Relaxed structures from a DFT study of interstitial K in HfO2 (P42/nmc)

They can include metastable forms and reference structures, such as a clean host or a free molecule. Learned potentials proposed many of the starting structures, and made any amorphous part.

A periodic cell (Hf20KO40, net moment 1 μB), relaxed in DD-RSH-CAM with forces of up to 0.20 eV/Å left:
61
Lattice="3.5764 7.1528 -5.2019 3.5764 7.1528 5.2019 7.1528 -3.5764 -5.2019" pbc="T T T"
O 9.737 2.684 -8.023
O 8.02 4.518 -7.571
Hf 9.843 4.408 -6.569
Hf 6.297 4.482 -6.456
O 6.329 6.338 -5.625
O 6.171 2.65 -5.48
O 9.906 2.686 -5.46
O 13.341 9.733 -5.474
O 9.888 6.094 -5.385
O 4.493 4.471 -5.076
O 8.081 0.959 -4.994
O 8.01 4.378 -5
O 11.481 8.018 -4.909
O 8.401 8.007 -4.786
Hf 4.498 2.721 -3.954
Hf 11.607 9.826 -3.987
Hf 8.201 9.929 -3.952
Hf 7.935 -0.737 -3.9
Hf 4.283 6.136 -3.921
Hf 8.147 6.079 -3.897
Hf 11.567 6.271 -3.878
K 6.244 8.024 -3.917
Hf 8.052 2.671 -3.846
O 6.225 5.858 -3.069
O 2.667 2.527 -2.998
O 6.28 10.174 -3.043
O 9.849 2.542 -2.903
O 6.244 2.801 -2.921
O 6.268 -0.952 -2.755
O 9.821 6.256 -2.757
O 9.893 9.766 -2.842
O 4.314 4.394 -2.445
O 11.632 7.935 -2.351
O 8.192 11.664 -2.449
O 4.577 0.915 -2.326
O 7.962 0.937 -2.346
O 8.125 4.395 -2.35
O 4.554 7.931 -2.206
O 7.939 8.041 -2.221
Hf 2.696 0.878 -1.637
Hf 6.195 4.461 -1.486
Hf 6.32 11.604 -1.48
Hf 9.796 8.07 -1.376
Hf 2.631 4.438 -1.25
Hf 6.253 0.814 -1.143
Hf 9.839 4.508 -1.148
Hf 6.248 8.031 -0.992
O 2.629 2.571 -0.412
O 6.31 2.748 -0.288
O 6.295 6.146 -0.321
O 6.212 9.919 -0.318
O 9.777 6.388 -0.183
O 4.435 4.45 0.128
O 8.168 4.471 0.279
O 0.508 0.9 0.438
O 4.603 8.018 0.375
O 7.914 8.048 0.356
Hf 4.444 6.194 1.255
Hf 8.099 6.219 1.315
O 6.276 6.376 2.203
O 4.38 7.981 2.905

A periodic cell (Hf20KO40, charge -1, net moment 2 μB), relaxed in DD-RSH-CAM with forces of up to 0.11 eV/Å left:
61
Lattice="3.5764 7.1528 -5.2019 3.5764 7.1528 5.2019 7.1528 -3.5764 -5.2019" pbc="T T T"
O 9.621 2.697 -7.993
O 10.01 6.22 -7.873
O 8.079 4.704 -7.505
Hf 9.883 4.385 -6.556
Hf 6.347 4.513 -6.465
Hf 9.887 7.899 -6.301
O 6.527 6.36 -5.625
O 6.027 2.711 -5.514
O 10.09 2.651 -5.527
O 13.266 9.798 -5.51
O 9.887 6.04 -5.312
O 4.512 4.645 -5.145
O 8.076 1.104 -5.019
O 8.037 4.256 -5.025
O 11.5 7.95 -4.852
O 7.595 -2.645 -4.728
O 8.499 8.008 -4.722
Hf 4.43 2.85 -4.084
Hf 11.625 9.845 -4.119
Hf 8.013 -0.668 -3.983
Hf 8.088 6.024 -3.987
K 6.259 8.041 -3.906
Hf 4.24 6.219 -3.828
Hf 8.277 9.87 -3.829
Hf 4.638 -0.848 -3.729
Hf 8.042 2.678 -3.696
Hf 11.464 6.22 -3.729
O 6.225 5.8 -3.095
O 6.301 10.279 -3.081
O 2.687 2.511 -3.022
O 9.937 2.558 -2.959
O 6.156 2.795 -2.946
O 10.045 9.812 -2.793
O 9.662 6.294 -2.674
O 4.257 4.42 -2.5
O 8.271 11.671 -2.504
O 8.011 1.036 -2.302
O 8.09 4.327 -2.312
O 11.595 7.796 -2.285
O 4.614 0.778 -2.224
O 4.579 7.791 -2.195
O 7.944 8.305 -2.189
Hf 2.683 0.892 -1.655
Hf 6.114 4.423 -1.509
Hf 6.413 11.675 -1.513
Hf 2.603 4.421 -1.258
Hf 9.792 8.13 -1.349
Hf 9.788 4.623 -1.102
Hf 6.257 8.054 -0.956
O 2.436 2.572 -0.415
O 6.142 6.123 -0.392
O 6.367 9.982 -0.379
O 6.4 2.723 -0.302
O 9.787 6.479 -0.109
O 4.438 4.295 0.066
O 8.159 4.579 0.331
O 7.875 8.05 0.414
O 4.645 8.052 0.416
Hf 4.514 6.098 1.116
O 6.261 6.429 2.175
O 4.331 8.155 2.974

A periodic cell (Hf20KO40, charge -1), relaxed in DD-RSH-CAM with forces of up to 0.13 eV/Å left:
61
Lattice="3.5764 7.1528 -5.2019 3.5764 7.1528 5.2019 7.1528 -3.5764 -5.2019" pbc="T T T"
O 9.62 2.757 -7.965
O 9.936 6.201 -7.853
O 8.043 4.682 -7.51
Hf 9.873 4.4 -6.573
Hf 6.336 4.499 -6.456
Hf 9.869 7.901 -6.304
O 6.505 6.36 -5.633
O 6.095 2.675 -5.502
O 10.097 2.675 -5.518
O 13.26 9.776 -5.518
O 9.859 6.05 -5.308
O 4.557 4.587 -5.172
O 8.157 1.078 -5.041
O 8.029 4.285 -4.99
O 11.459 7.959 -4.859
O 7.591 -2.652 -4.751
O 8.446 8.002 -4.725
Hf 11.633 9.823 -4.084
Hf 4.438 2.841 -4.048
Hf 7.952 -0.657 -3.928
Hf 8.099 6.019 -3.948
Hf 4.204 6.156 -3.869
K 6.207 8.036 -3.91
Hf 8.252 9.89 -3.882
Hf 4.612 -0.854 -3.762
Hf 11.496 6.24 -3.76
Hf 8.022 2.645 -3.729
O 6.243 5.828 -3.081
O 6.32 10.251 -3.067
O 2.684 2.508 -3.014
O 9.919 2.546 -2.955
O 6.173 2.811 -2.94
O 9.989 9.787 -2.833
O 9.702 6.281 -2.703
O 4.298 4.412 -2.463
O 8.276 11.667 -2.507
O 8.008 1.016 -2.286
O 8.107 4.34 -2.325
O 11.617 7.836 -2.304
O 4.605 0.824 -2.248
O 4.581 7.893 -2.181
O 7.937 8.238 -2.191
Hf 2.694 0.896 -1.645
Hf 6.152 4.441 -1.494
Hf 6.416 11.661 -1.521
Hf 9.801 8.11 -1.36
Hf 2.626 4.432 -1.246
Hf 9.805 4.597 -1.103
Hf 6.252 8.069 -0.966
O 2.583 2.567 -0.417
O 6.176 6.153 -0.378
O 6.359 2.72 -0.301
O 6.322 9.988 -0.35
O 9.755 6.46 -0.141
O 4.475 4.35 0.1
O 8.144 4.551 0.325
O 4.655 8.066 0.416
O 7.861 8.071 0.413
Hf 4.501 6.142 1.148
O 6.266 6.453 2.171
O 4.348 8.124 2.954

A periodic cell (Hf20KO40, charge -2, net moment 3 μB), relaxed in DD-RSH-CAM with forces of up to 0.14 eV/Å left:
61
Lattice="3.5764 7.1528 -5.2019 3.5764 7.1528 5.2019 7.1528 -3.5764 -5.2019" pbc="T T T"
O 9.5 2.604 -7.948
O 9.85 6.162 -7.829
O 7.965 4.529 -7.714
Hf 9.744 4.353 -6.612
Hf 6.322 4.431 -6.49
Hf 9.886 7.855 -6.273
O 6.623 6.297 -5.74
O 6.198 2.609 -5.497
O 10.108 2.729 -5.511
O 13.18 9.748 -5.481
O 9.89 6.003 -5.329
O 4.6 4.578 -5.221
O 8.06 4.271 -5.081
O 8.415 0.996 -4.863
O 8.389 7.965 -4.812
O 7.473 -2.705 -4.667
O 11.32 8.03 -4.704
Hf 11.438 10.017 -4.085
Hf 4.463 2.849 -4.01
Hf 8.103 6.016 -3.96
K 6.127 7.966 -3.96
Hf 8.236 9.934 -4.007
Hf 7.898 -0.672 -3.851
Hf 8.027 2.634 -3.773
Hf 4.094 6.058 -3.846
Hf 11.56 6.301 -3.723
O 6.214 5.747 -3.211
O 2.734 2.544 -2.951
O 6.216 2.906 -2.988
O 9.936 2.595 -2.914
O 6.306 10.074 -2.876
O 9.886 9.558 -2.801
O 9.733 6.186 -2.745
O 8.258 11.692 -2.534
O 4.693 0.919 -2.382
O 4.337 4.422 -2.438
O 8.133 4.36 -2.402
O 7.829 7.849 -2.26
O 8.017 0.991 -2.228
O 4.489 7.857 -2.16
O 11.563 7.633 -2.073
Hf 2.829 0.902 -1.64
Hf 6.227 4.493 -1.511
Hf 6.434 11.676 -1.514
Hf 9.634 8.024 -1.394
Hf 2.636 4.42 -1.246
Hf 9.85 4.529 -1.154
Hf 6.161 8.181 -1.017
O 6.086 6.239 -0.472
O 2.774 2.527 -0.369
O 6.312 2.702 -0.401
O 6.227 10.063 -0.253
O 9.823 6.42 -0.134
O 4.417 4.421 0.066
O 8.045 4.658 0.127
O 7.888 8.112 0.273
O 4.732 8.103 0.506
Hf 4.538 6.167 1.127
Hf 8.198 6.36 1.343
O 6.331 6.498 2.108
O 4.457 8.099 3.078

A periodic cell (Hf20KO40, charge -1), relaxed in DD-RSH-CAM with forces of up to 0.19 eV/Å left:
61
Lattice="3.5764 7.1528 -5.2019 3.5764 7.1528 5.2019 7.1528 -3.5764 -5.2019" pbc="T T T"
O 9.722 2.714 -8.012
O 8.01 4.529 -7.579
Hf 9.841 4.411 -6.578
Hf 6.305 4.469 -6.445
O 6.363 6.329 -5.639
O 6.163 2.636 -5.473
O 9.936 2.694 -5.466
O 13.313 9.733 -5.488
O 9.897 6.084 -5.374
O 4.508 4.473 -5.098
O 8.114 0.968 -4.988
O 8.001 4.351 -5.014
O 11.463 8.011 -4.886
O 8.411 8.004 -4.787
Hf 4.484 2.727 -3.962
Hf 11.604 9.834 -3.994
Hf 8.204 9.916 -3.95
Hf 7.947 -0.753 -3.887
Hf 4.275 6.137 -3.926
Hf 8.131 6.078 -3.903
Hf 11.55 6.269 -3.861
K 6.244 8.017 -3.921
Hf 8.046 2.665 -3.836
O 6.207 5.847 -3.074
O 2.657 2.506 -3.003
O 6.297 10.17 -3.033
O 9.857 2.532 -2.917
O 6.234 2.805 -2.929
O 9.906 9.743 -2.826
O 6.255 -0.946 -2.736
O 9.819 6.254 -2.737
O 4.296 4.372 -2.456
O 8.212 11.69 -2.461
O 4.577 0.929 -2.32
O 7.972 0.952 -2.324
O 8.117 4.376 -2.34
O 11.635 7.922 -2.339
O 4.55 7.982 -2.206
O 7.936 8.027 -2.219
Hf 2.695 0.875 -1.63
Hf 6.176 4.463 -1.497
Hf 6.344 11.603 -1.495
Hf 9.782 8.066 -1.38
Hf 2.628 4.432 -1.234
Hf 6.253 0.802 -1.133
Hf 9.837 4.522 -1.141
Hf 6.242 8.046 -1.002
O 2.624 2.568 -0.412
O 6.335 2.747 -0.299
O 6.274 6.154 -0.341
O 6.228 9.93 -0.313
O 9.77 6.397 -0.172
O 4.433 4.444 0.112
O 8.171 4.487 0.283
O 0.505 0.896 0.428
O 4.62 8.026 0.381
O 7.904 8.048 0.356
Hf 4.453 6.188 1.235
Hf 8.111 6.227 1.325
O 6.282 6.408 2.182
O 4.376 7.975 2.909

A periodic cell (Hf20KO40, charge -3), relaxed in DD-RSH-CAM with forces of up to 0.12 eV/Å left:
61
Lattice="3.5764 7.1528 -5.2019 3.5764 7.1528 5.2019 7.1528 -3.5764 -5.2019" pbc="T T T"
O 9.778 3.269 -8.28
O 8.057 4.795 -7.43
Hf 9.92 4.417 -6.586
Hf 6.291 4.458 -6.554
O 10.193 2.597 -5.794
O 6.484 6.287 -5.554
O 6.238 2.615 -5.385
O 9.847 6.095 -5.373
O 4.622 4.505 -5.234
O 8.176 0.97 -5.019
O 8.19 4.199 -5.017
O 11.435 7.986 -5.027
O 8.563 7.952 -4.539
Hf 11.758 9.766 -4.112
Hf 4.318 2.936 -3.966
Hf 8.178 5.901 -4.007
Hf 4.195 6.016 -3.958
Hf 7.946 -0.793 -3.94
Hf 8.256 9.907 -3.873
Hf 7.833 2.602 -3.775
Hf 11.608 6.383 -3.838
K 6.339 7.893 -3.754
O 9.765 2.291 -3.207
O 6.301 5.714 -3.067
O 6.24 10.165 -3.035
O 6.312 -0.834 -2.775
O 2.638 2.503 -2.812
O 6.055 2.709 -2.798
O 10.032 9.931 -2.814
O 9.767 6.337 -2.734
O 11.766 8.233 -2.5
O 8.14 11.587 -2.468
O 7.904 0.975 -2.353
O 8.187 4.307 -2.388
O 4.329 4.466 -2.403
O 4.636 8.256 -2.199
O 4.388 0.648 -2.045
O 8.037 8.36 -1.99
Hf 2.397 0.834 -1.499
Hf 6.268 11.685 -1.547
Hf 6.222 4.473 -1.375
Hf 10.043 8.08 -1.38
Hf 2.634 4.15 -1.222
Hf 6.156 0.809 -1.141
Hf 9.861 4.778 -1.127
Hf 6.298 8.172 -0.921
O 9.746 2.724 -0.484
O 6.162 6.245 -0.394
O 6.325 2.709 -0.263
O 3.039 2.415 -0.249
O 6.19 10.042 -0.235
O 9.59 6.558 -0.036
O 4.558 4.384 0.151
O 0.735 0.899 0.268
O 8.058 4.576 0.252
O 4.588 8.123 0.393
O 7.641 8.15 0.649
Hf 4.389 6.216 1.143
Hf 8.046 6.308 1.49
O 6.139 6.276 2.256
O 4.181 7.721 2.799
